C6H8Na2O11S2 (P-1): theory against experiment

Volume. Calculations give 9.63 Å³/atom with r2SCAN+rVV10. Measurements give 10.00 Å³/atom (100 K, diffraction).